[DFT-PBEsol] trigonal LaAl2Si2 (P-3m1): phonon-limited resistivity at 300 K along the best direction = 14.05 μΩ cm, ratio of the highest to the lowest resistivity by direction = 4.71, phonon-limited resistivity at 77 K by Ziman's formula = 2.57 μΩ cm, rise of the phonon-limited resistivity with temperature at 300 K = 0.38 % per K, Drude lifetime of the electrons at 300 K = 13.5 fs, plasma energy in PBEsol = 4.37 eV
[DFT-r2SCAN] BaPt2Ga2 (I4/mmm): density = 10.33 g/cm³, energy above competing phases = 72 meV/atom, cohesive energy = 4.66 eV/atom, states at Fermi level = 0.47 per eV per atom
[r2SCAN+rVV10] orthorhombic KB2PO6 (Pna21): volume = 12.7 Å³/atom
[r2SCAN+rVV10] PdTlPb2I (P4/mmm): density = 9.01 g/cm³, energy above competing phases = 284 meV/atom, cohesive energy = 3.03 eV/atom, states at Fermi level = 0.62 per eV per atom
[DFT-r2SCAN] ilmenite TiSnO3: volume = 16.1 Å³/atom
[DFT-r2SCAN] monoclinic Hf5Ni5Al3Sb2 (C2): magnetic moment = 0.00 μB/atom
[DFT-r2SCAN] orthorhombic PtInAl (Cmce): share of sunlight that a flat surface absorbs = 27 %, plasmonic quality −ε1/ε2 at 633 nm = 1.01, reflectance at 633 nm = 69 %, transmittance of daylight through a film 10 nm thick = 32 %, contrast of the reflectance between polarisations at 633 nm = 9 points, ratio of the second-greatest to the greatest of the three principal plasma energies = 1
[r2SCAN+rVV10, for the best-conducting or the mean polarisation] tetragonal PbLu2O2 (I4/mmm): energy of the lowest plasmon for the best-conducting or the mean polarisation = 2.43 eV
[DFT-PBEsol] delafossite PdRhO2: resistivity at 300 K = 10.4 μΩ cm [experiment: resistivity 10 μΩ cm (in the basal plane, 300 K, ion-beam-patterned bar)]
[DFT-HSE06] β-diboron trioxide (Cmc21): calculated band gap = 10.73 eV [experiment: B2O3 (phase not stated): band gap 9.0 eV]
[r2SCAN+rVV10] trigonal RbCd6 (P-31m): highest plasma frequency of any direction = 6.46 eV, difference between the highest and the lowest plasma frequency = 5.35 eV
[DFT-r2SCAN] tetragonal TaOs (P4/mmm): spin polarisation of the current, negative for the minority spin = 0.0 %, lowest plasma frequency of any direction = 6.95 eV, highest plasma frequency of any direction = 7.32 eV, resistivity times mean free path = 6.4 10⁻¹⁶ Ω m², resistivity times mean free path, along the best axis = 5.3 10⁻¹⁶ Ω m², resistivity times mean free path, along the worst axis = 7.1 10⁻¹⁶ Ω m²
[r2SCAN+rVV10] cubic ThSc (Fd-3m): volume = 28.0 Å³/atom
[DFT-r2SCAN] rhombohedral Li3IrSi (R3m): formation energy = -0.48 eV/atom
[DFT-r2SCAN] rhombohedral K2Ti(BO3)2 (R-3m): hole mass in the heaviest direction = 44.73 mₑ, holes' distance to the next band at their edge = 0.48 eV, electrons' least distance to the next band, among the states near their edge = 0.45 eV, holes' least distance to the next band, among the states near their edge = 0.41 eV
[DFT-HSE06] tetragonal Tl4WO5 (I4): calculated least direct gap = 3.11 eV, density = 9.62 g/cm³, energy above competing phases = 21 meV/atom
[r2SCAN+D4] Bi2ZnO3Cl2 (Pnma): lowest optical vibration at Γ = -45 cm⁻¹, highest vibration at Γ, with the longitudinal shift = 736 cm⁻¹
[DFT-r2SCAN] orthorhombic Li2Al (Cmcm): magnetic moment = 0.00 μB/atom
[r2SCAN+rVV10] orthorhombic elemental iodine (I) (Cmcm): width of the hyperbolic range of photon energy = 3.50 eV, chroma C* = 2, lightness L* = 66, redness a* = 1, yellowness b* = -2, least plasma energy over polarisations = 0.76 eV
[phonons alone in r2SCAN, at 300 K] CaSnAs (P4/nmm): mean free path of electrons at 300 K in r2SCAN = 8.1 nm
[DFT-PBEsol] Y3ZnC (Cmcm): formation energy = -0.29 eV/atom
[r2SCAN+U] cubic K2BeVF6 (Fm-3m) (remark: the magnetic order is undecided): magnetic moment = 0.30 μB/atom
[DFT-r2SCAN] tetragonal RbNbMoO6 (P41): calculated band gap = 3.16 eV
[DFT-r2SCAN] monoclinic BaZnB2O5 (C2): electronic permittivity = 2.87, lowest optical vibration at Γ = 102 cm⁻¹, highest vibration at Γ, with the longitudinal shift = 1472 cm⁻¹, mean frequency of the polar vibrations = 157 cm⁻¹